Computed values

formula, space group, case, theory, remark, result, expt.
ClEu2H3, P-3m1, -, HSE, -, largest atomic spin magnetic moment 6.813 Bohr magnetons, -
FeLaO3, R-3c, +−+− spin arrangement, HSEsol, -, largest atomic spin magnetic moment 3.864 Bohr magnetons, "FeLaO3 (orthorhombic perovskite, Pnma): ordered moment 4.6 μB (for Fe)"
Cr2O8Sr3, R-3m, -, HSE, -, largest atomic spin magnetic moment 1.130 Bohr magnetons, -
C8H28F6N2O4V2, P-1, at 1 GPa, DD-r2SCANH, -, largest atomic spin magnetic moment 1.100 Bohr magnetons, -
AsBOV, P4/nmm, -, HSEsol, -, largest atomic spin magnetic moment 2.328 Bohr magnetons, -
F2FeS6, P-1, "AFM, alternating (100) planes", rev-vdW-DF2, -, largest atomic spin magnetic moment 3.480 Bohr magnetons; E − EFM (reference started ferromagnetic) -19.53 meV per Fe atom, -
Cr5MgTe8, F-43m, -, GGA-PBEsol, doubtful, largest atomic spin magnetic moment 3.483 Bohr magnetons, -
ScCr2AlO6, R3, -0.8% uniaxial strain along [0001], HSE, -, largest atomic spin magnetic moment 2.613 Bohr magnetons, -
C2FeO6Pb, R-3m, -, LDA+U, -, largest atomic spin magnetic moment 3.609 Bohr magnetons, -
MgN2V, P63/mmc, cell parameters taken from MgMoN2, HSE, -, largest atomic spin magnetic moment 1.102 Bohr magnetons, -
C16H28CuN2O2, C2/c, -2.25% biaxial strain parallel to (100), mBEEF, -, largest atomic spin magnetic moment 0.629 Bohr magnetons, -
AlCrF6, Fm-3m, cell parameters taken from MoAlF6, HSE, -, largest atomic spin magnetic moment 2.869 Bohr magnetons, -
MnPdSeS3, Cm, "+1.6% uniaxial strain along [010], other dimensions held", SCAN+rVV10, -, largest atomic spin magnetic moment 3.149 Bohr magnetons; energy relative to the unstrained structure 1.955 meV atom⁻¹; uniaxial stress (tension positive) 2.073 GPa, -
Ag2CuFeO8P2, P-4, -1.5% strain applied along the [001] axis, r²SCAN, -, largest atomic spin magnetic moment 3.625 Bohr magnetons; energy relative to the unstrained structure 0.153 meV atom⁻¹; uniaxial stress (tension positive) -0.244 GPa, -
ordered FeIn0.5Ga1.5Se4, C2, ferromagnetic, r²SCAN, -, largest atomic spin magnetic moment 3.255 Bohr magnetons, -
AsBrCl2Mn3, Pm, -1% biaxial strain parallel to (010), HSE, -, largest atomic spin magnetic moment 4.544 Bohr magnetons, -